Calculated properties

YSc4N5 in R-3m by MACE-MPA-0+D3(BJ) (machine-learned potential) (remark: without LO-TO splitting) => highest phonon wavenumber at q = 0 (without LO–TO splitting) 648 cm⁻¹
tetragonal MnVC in I4̄m2, No. 119 by PET-OMat-S (machine-learned potential) (remark: without LO-TO splitting) => highest phonon wavenumber at q = 0 (without LO–TO splitting) 755 cm⁻¹
InAuO in Cmme by GGA-PBEsol => volume 20 Å³/atom
cubic ordered Zn₀.₅Cd₀.₅Co₂O₄ in F4̄3m, No. 216 by CHGNet 0.3.0 (machine-learned potential) => volume 10 Å³/atom
GePb3 in P2/m by LDA => E_f 0.1 eV atom⁻¹
rock-salt PbTe in Fm-3m by GGA-PBE => ρ_calc 7.852 g/cm³, mean distance to the closest neighbouring atom 3.284 angstrom, a-axis lattice constant 6.567 angstrom, average Pb-site bond length (6 nearest neighbors) 3.284 angstrom [experiment: density = 8.16 g/cm³ (300 K), a = 6.45 Å (single crystal, single-crystal X-ray diffraction)]
orthorhombic ordered In₀.₅Ga₀.₅Se₀.₂₅Te₀.₇₅ in Fmm2, No. 42, under 4.5 GPa by MACE-MPA-0 (machine-learned potential) => volume 27 Å³/atom
pyrite-type OsSe₂, (001)-plane biaxial strain: -2.4% by GGA-PBEsol => ρ_calc 11.44 g/cm³, mean distance to the closest neighbouring atom 2.426 angstrom, shortest Os–neighbor distance in the first coordination shell 2.426 angstrom, first-shell Os bond distance (max.) 2.461 angstrom, strain perpendicular to the (001) plane 1.090 %
tetragonal ordered Ge₀.₇₅Si₀.₂₅ in P4̄m2, No. 115 by GFN1-xTB (tight binding) => elastic stiffness coefficient c44 43.62 GPa, isotropic Poisson ratio (VRH) 0.285, Vickers hardness (empirical model) 5.513 GPa, speed of sound (longitudinal, polycrystalline) 5.309 km/s, transverse wave speed cT in a polycrystalline solid 2.912 km/s, Debye temperature derived from elastic moduli 336.4 K
monoclinic PtTaTe₄ in P2/m, No. 10 by r2SCAN+rVV10 => electronic density of states near the Fermi level (within about 0.2 eV) 0.564 states/eV per atom
monoclinic Rb₂GeSe₃ in C2/m, No. 12 by GGA-PBEsol => shortest Se–neighbor distance in the first coordination shell 2.310 angstrom, first-shell Se bond distance (max.) 2.441 angstrom
PdNiSi2 in Pmm2 by GGA-PBEsol => electronic density of states near the Fermi level (within about 0.4 eV) 0.285 states/eV per atom
monoclinic GaY₂N₃ in Cm, No. 8 by PET-OMAD-S (machine-learned potential) (remark: without LO-TO splitting) => highest phonon wavenumber at q = 0 (without LO–TO splitting) 657 cm⁻¹
defect chalcopyrite HgGa2Se4 in I-4, -1.5% uniaxial strain along [001] by GGA-PBEsol => volume 25 Å³/atom
trigonal WSi₂C₃ in P3m1, No. 156 by TPSS => electronic density of states near the Fermi level (within about 0.4 eV) 0.260 states/eV per atom
monoclinic ordered Cd₀.₂₅Zn₀.₇₅O in Pm, No. 6, +3% biaxial strain in (001), no Poisson relaxation by HSE06 => calculated smallest direct gap 1.758 eV [experiment: Cd0.25Zn0.75O (alloy, P63mc): band gap = 2.46 eV (film, near-band-edge luminescence)]
HfNbV2O8 in P2/m, +3% biaxial strain in the (001) plane by LDA => first-shell Hf bond distance (max.) 2.081 angstrom, strain perpendicular to the (001) plane -4.038 %
NiCu2 in I4/mmm by GGA-PBEsol => volume 11 Å³/atom
rhombohedral GaInO₃ in R32, No. 155, +2% biaxial strain in (0001), no Poisson relaxation by GGA-PBEsol => calculated band-gap energy 1.3 eV [experiment: unstrained GaInO3 (β-Ga2O3 type, C2/m): band gap = 3.3 eV (approximate)]
orthorhombic GaCu₃Ni₃Ta in Pmmm, No. 47, ε_[100] = -0.8%, uniaxial by PET-OMat-S (machine-learned potential) => volume 12 Å³/atom
tetragonal CrMgBa₂O₆ in P4/mmm, No. 123 by LDA+U => electronic density of states near the Fermi level (within about 0.2 eV) 0.382 states/eV per atom
monoclinic NbGaTe₄ in P2/m, No. 10 by MACE-MPA-0 (machine-learned potential) (remark: doubtful: it includes the strain energy of another functional's geometry) => E_f -0.2 eV atom⁻¹
hexagonal ordered Ti₆InSn₀.₅Si₀.₅ in P6̄m2, No. 187 by MACE-MPA-0 (machine-learned potential) => E_f -0.2 eV atom⁻¹
MnFePtPd5 in Pmmm by GGA-PBEsol => magnetization M 1.1 μB/atom
Mg4GeSiO8 in P3m1, +1.5% biaxial strain in the (0001) plane by MACE-MPA-0 (machine-learned potential) => E(ε) − E(0) 3.073 meV/atom, mean in-plane stress σ∥ (positive = tensile) 2.861 GPa
orthorhombic ordered Mg₀.₅Hg₀.₅Se₀.₅Te₀.₅ in Pmm2, No. 25 by WC => electron effective mass m* 0.06 m_e
trigonal ordered AlP₀.₂₅As₀.₇₅ in P3m1, No. 156 by r²SCAN => calculated smallest direct gap 2.198 eV
hexagonal diamond Si in P63/mmc by SCC-DFTB (tight binding) => volume 20 Å³/atom [experiment: Si (Fd-3m): volume = 20.02 Å³/atom (diffraction)]
Co2Pd in P-3m1, -3% biaxial strain in the (0001) plane by GGA-PBE => calculated band-gap energy 0.0 eV
monoclinic ZnCd₄MgTe₆ in Cm, No. 8, (001)-plane biaxial strain: -0.5% by r²SCAN => volume 34 Å³/atom
monoclinic Cr₂CuAgO₄ in C2/m, No. 12, +6.75% shear deformation between [100] and [010] by r2SCAN0 => magnetization M 0.8 μB/atom
Pb2SbVO6 in Amm2, +2% uniaxial strain along [010] by PBE+U (remark: doubtful: the cells may be in different spin or electronic states, so their differences needn't come from the stated change) => electronic density of states near the Fermi level (within about 0.2 eV) 0.188 states/eV per atom, spin polarisation of the electronic states near the Fermi level 75.46 %, largest on-site spin moment 1.610 Bohr magnetons